Simulation summary

DFT-PBE predicts that L10 PtZn has a mean atomic volume of 14.6 Å³ per atom. As measured, it has a volume of 14.40 Å³/atom (diffraction).
PET-MAD-S 1.6+D3(BJ) (machine-learned potential) predicts that ordered CsMg0.5Cd0.5Br3 [P-3m1, trigonal] has a Hill shear modulus of 6.05 GPa, a Hill-averaged Young's modulus of 16.17 GPa, a highest phonon frequency at q = 0 for the cell used in the calculation of 273.5 cm^-1, an excess enthalpy over a mechanical mixture of P63/mmc CsCdBr3 and P63/mmc CsMgBr3 of 1.957 meV/atom and a Poisson's ratio from the Hill-averaged bulk and shear moduli of 0.336.
PET-OMat-S (machine-learned potential) gives ordered Mg0.5Zn0.5 [Pmmn, orthorhombic] a mean atomic volume of 18.5 Å³ per atom.
SevenNet-l3i5 (machine-learned potential) predicts that a neutral missing niobium atom in orthorhombic perovskite KNbO3 (30-atom supercell, referenced to the pure elements) has an E_f of 12.12 eV.
DFT-HSE06 predicts that the (010) surface of ordered ScSbSe0.5Te2.5 [Cm, monoclinic] (film thickness 4.0 Å) has a calculated min. direct gap of 1.605 eV.
DFT (LDA) predicts that 1T-CrTe2 [P-3m1, trigonal] has a net magnetic moment μ of 0.83 Bohr magnetons per atom. When it is measured, the saturation moment per atom is 0.5667 μB.
DFT-PBE gives the (10-10) surface of PbSnS2 [R-3m] (3.6 Å film) a calculated E_g of 0.49 eV. In the lab, bulk PbSnS2 (Pnma) shows an optical gap of 1.05 eV.
PBE+D3(BJ) gives the (110) surface of GaP (film thickness 15.4 Å) a surface energy of 1.02 J/m2. Measurements on it find a surface energy of 1.5 J/m² (single crystal, (110) face, indentation bend fracture).
SevenNet-l3i5+D3(BJ) (machine-learned potential) predicts that neutral interstitial copper in Pb2ScNbO6 [Amm2, orthorhombic] (30-atom supercell, referenced to the pure elements) has an E_f of 2.08 eV.
rev-vdW-DF2 predicts that a neutral germanium-on-tellurium antisite defect (next to 3 Sc) in ScGe2SbTe5 [P3m1, trigonal] (periodic cell with 36 atoms) has a calculated E_LUMO − E_HOMO of 0.000 eV.
PET-OMat-S (machine-learned potential) predicts that the (110) surface of ZnTe (film thickness 8.6 Å) has a surface energy of 0.23 J/m2. Measurements on it find a surface energy of 0.56 J/m² ((110) face, fracture energy, fracture experiments).
DFT (LDA) gives the (010) surface of InGaAlAs3 [Imm2, orthorhombic] (film thickness 8.3 Å) a calculated min. direct gap of 1.118 eV.